| crystal | symmetry | theory | result | expt. |
|---|---|---|---|---|
| magnesium thioaluminate | No. 121 | GGA-PBEsol | volume 21.5 Å³ per atom | MgAl2S4 (Pnma): volume 19.10 Å³/atom (diffraction) |
| YZrSb | No. 139 | r²SCAN+rVV10, from the optical spectrum | plasma energy of the free electrons 3.33 eV | - |
| KLaSiS4 | No. 4 | HSE | calculated band gap 3.63 eV | - |
| LiPt3Sn2 | No. 166 | r²SCAN | density 12.96 g/cm³; energy above competing phases 80 meV/atom; cohesive energy 4.76 eV/atom; states at Fermi level 0.31 per eV per atom | - |
| SmPaN2 | No. 166 | PBEsol, at 300 K with vibrations | volume at 300 K with vibrations by PBEsol 15.31 Å³ per atom | - |
| BaRu2Sb2 | No. 139 | r²SCAN | formation energy -0.53 eV per atom | - |
| Zr5Po3Cl22 | No. 1 | HSE06+D3 | calculated band gap 1.67 eV | - |
| La3AlO6 | No. 36 | r²SCAN, of the electrons alone, at long wavelengths | refractive index 1.974; birefringence 0.018 | - |